Calculated properties

* orthorhombic Ta2ZrB4 (space group Immm): r2SCAN mean Bader charge on zirconium atoms 1.67 e, mean Bader charge on tantalum atoms 1.16 e, mean Bader charge on boron atoms -1.00 e
* rhombohedral PuAg3Cl6 (space group R-3): r2SCAN+U Cl 3p-band center vs. VBM (occupied states) -3.12 eV
* orthorhombic AcMgCsF6 (space group Imma): r2SCAN shortest Mg–F distance 1.98 Å, shortest Ac–F distance 2.44 Å, shortest Cs–F distance 3.02 Å
* BaRu4Si4 (space group P42/n): r2SCAN modulus of the ruthenium nuclear quadrupole coupling e²Qq/h 26.4 MHz, highest Ru NQR frequency 7.11 MHz, electric field gradient (EFG) V_zz at silicon nuclei 4.99 ×10²¹ V/m², Si-site field-gradient asymmetry parameter 0.88
* triclinic PtKH2Cl8 (space group P-1): r2SCAN+rVV10 conduction-band effective mass 20.00 m0
* hexagonal AgMgDy (space group P-62m): r2SCAN Dy 5d PDOS at E_F (states/eV/Dy atom) 1.34, Ag 4d PDOS at E_F (states/eV/Ag atom) 0.051
* monoclinic Rh2Ge3 (space group C2/m): r2SCAN imaginary part of the interband dielectric function at 0.5 eV 41, imaginary part of the interband dielectric function at 0.75 eV 31, imaginary part of the interband dielectric function at 1 eV 20, imaginary part of the interband dielectric function at 1.25 eV 17, imaginary part of the interband dielectric function at 1.5 eV 16, imaginary part of the interband dielectric function at 2 eV 22
* orthorhombic MnV2Si6 (space group C222): r2SCAN μ_0M_s 0.10 T, spin polarization at E_F -83 %
* tetragonal Sn4Au3Ba (space group P4/mmm): r2SCAN perceptual lightness L* 81, a* 2, CIE b* 2, colour coordinate C* (CIELAB) 3
* monoclinic Ga5Au2Mg5 (space group C2/m): r2SCAN imaginary part of the interband dielectric function at 3 eV 13, imaginary part of the interband dielectric function at 5 eV 3.0
* GeN4H10F6 (space group P21/c): HSE06 calculated bandgap 7.0 eV
* orthorhombic Pt5PdMg6 (space group Cmmm): r2SCAN Pd 4d PDOS at E_F (states/eV/Pd atom) 0.083, Pt 5d PDOS at E_F (states/eV/Pt atom) 0.098
* tetragonal W2SiP (space group P4mm): r2SCAN average imaginary part of the interband relative permittivity (800–2500 nm) 21
* tetragonal AlGa4Ir5 (space group P4/mmm): r2SCAN Al 3p PDOS per atom integrated over occupied states 2.1, E_F-referenced center of mass of the occupied Al 3p partial DOS -5.64 eV
* trigonal NaCsB2Cl8 (space group P-3): r2SCAN+rVV10 electric field gradient (EFG) V_zz at cesium nuclei 3.52 ×10²¹ V/m², Cs-site field-gradient asymmetry parameter 0.00, modulus of the cesium nuclear quadrupole coupling e²Qq/h 0.292 MHz, highest Cs NQR frequency 0.063 MHz, electric field gradient (EFG) V_zz at sodium nuclei -0.041 ×10²¹ V/m², Na-site field-gradient asymmetry parameter 0.00
* CaMnSi (space group P4/nmm): r2SCAN+rVV10 cell volume per atom 20 Å^3/atom; vs measured: volume 20.81 Å³/atom (diffraction)
* tetragonal AlYLa2 (space group P4mm): r2SCAN mean Bader charge on lanthanum atoms 0.29 e, mean Bader charge on yttrium atoms 0.95 e, mean Bader charge on aluminum atoms -1.54 e
* tetragonal VHfBa2O6 (space group I4/mmm): r2SCAN+U antiferromagnetic ordering temperature 15 K, magnetic transition temperature (MFA) 38 K, Curie-Weiss temperature θ_CW -40 K, spin-wave bandwidth 20 meV, maximum magnon propagation speed 12 km s⁻¹
* monoclinic AuPtTe4 (space group C2/m): r2SCAN+rVV10 imaginary part of the interband dielectric function at 3 eV 8.1, imaginary part of the interband dielectric function at 5 eV 5.0
* triclinic C16H22Cl6F2N2Sn (space group P-1): r2SCAN+rVV10 electron density-of-states effective mass 3.6 m0, effective density of states at the conduction band edge at room temperature 1.7e+20 cm⁻³, energy separation between the two lowest conduction bands 1.36 eV, valence-band hole effective mass 10 m0, m_h* (DOS) 9.5 m0, valence band effective density of states N_v at room temperature 7.3e+20 cm⁻³
* tetragonal CuErSb2 (space group P4/nmm): r2SCAN average imaginary part of the interband relative permittivity (800–2500 nm) 17
* triclinic C14H13IN2O3 (space group P-1): r2SCAN+rVV10 N 2p PDOS per atom integrated over occupied states 2.7, N 2p-band center vs. VBM (occupied states) -5.47 eV, I 5p PDOS per atom integrated over occupied states 4.9, I 5p-band center vs. VBM (occupied states) -1.91 eV
* orthorhombic BiAgSr (space group Pnma): r2SCAN+rVV10 cell volume per atom 29 Å^3/atom; vs measured: BiAgSr (P63/mmc): volume 29.10 Å³/atom (diffraction)
* triclinic Pt7Sr2O18 (space group P-1): HSE06 calculated E_g (direct) 0.68 eV
* gamma-uranyl oxide (space group I41/amd): r2SCAN shifted to the HSE06 gap direct absorption onset at α = 1 μm⁻¹ 4.06 eV, calculated onset energy in excess of the band gap E_g 0.28 eV, direct absorption onset at α = 10 μm⁻¹ 4.28 eV, α at 589 nm (direct transitions only) 0.00 per μm, ideal PCE at 0.5 μm absorber thickness (direct transitions only) 0.0 %
* monoclinic Pu2NaRb3Se6 (space group C2/m): r2SCAN+rVV10 m_e* along b 9.2 m0, electron effective mass along a 26 m0
* triclinic Ga7InO12 (space group P-1): r2SCAN avg. Bader vol. (In) 11.2 Å^3, avg. Bader vol. (Ga) 7.9 Å^3, avg. Bader vol. (O) 12.6 Å^3
* tetragonal Au12Sr (space group I4/mmm): r2SCAN density of states at the Fermi level with spin-orbit coupling 0.24 per eV per atom
* Sr2Pd4In5 (space group Fmmm): r2SCAN Sr 4d PDOS at E_F (states/eV/Sr atom) 0.52, Pd 4d PDOS at E_F (states/eV/Pd atom) 0.23, In 5s PDOS at E_F (states/eV/In atom) 0.054, In 5p PDOS at E_F (states/eV/In atom) 0.62
* orthorhombic In3Ag3Ba (space group Pmmn): r2SCAN resistivity–mean free path product along the worst axis 31.6 ×10⁻¹⁶ Ω m²
* orthorhombic TiHf2C2 (space group Pmmn): r2SCAN D(E_F) 0.39 per eV per atom
* C4H8N10O6 (space group P21/c): r2SCAN+rVV10 mean Bader charge on carbon atoms 1.41 e, mean Bader charge on hydrogen atoms 0.60 e, mean Bader charge on oxygen atoms -0.77 e, mean Bader charge on nitrogen atoms -0.59 e